Computed values

PET-OMAD-S (machine-learned potential) predicts that ordered In0.6Al0.2Ga0.2P0.4As0.6 (space group Pm, no. 6) (-2.4% axial strain in the [001] direction) has an average volume per atom of 24.6 Å3/atom.
r²SCAN predicts that plutonium (Pu) (space group Fddd, no. 70) (under biaxial strain of +3.6% in the (010) plane, other dimensions fixed) (remark: doubtful) has a lowest zone-center optical phonon frequency (negative if imaginary) of 97.03 cm⁻¹.
PBEsol predicts that ordered Sr0.5Ca1.5VO4 (space group Amm2, no. 38) has a total magnetic moment per atom of 0.11 μB per atom.
In experiments on YTaO4 (P2/c), the optical gap is 5.1 eV (at an unstated temperature, from absorption and luminescence, on a powder). HSE06 gives M'-type yttrium orthotantalate a theoretical band gap of 5.76 eV.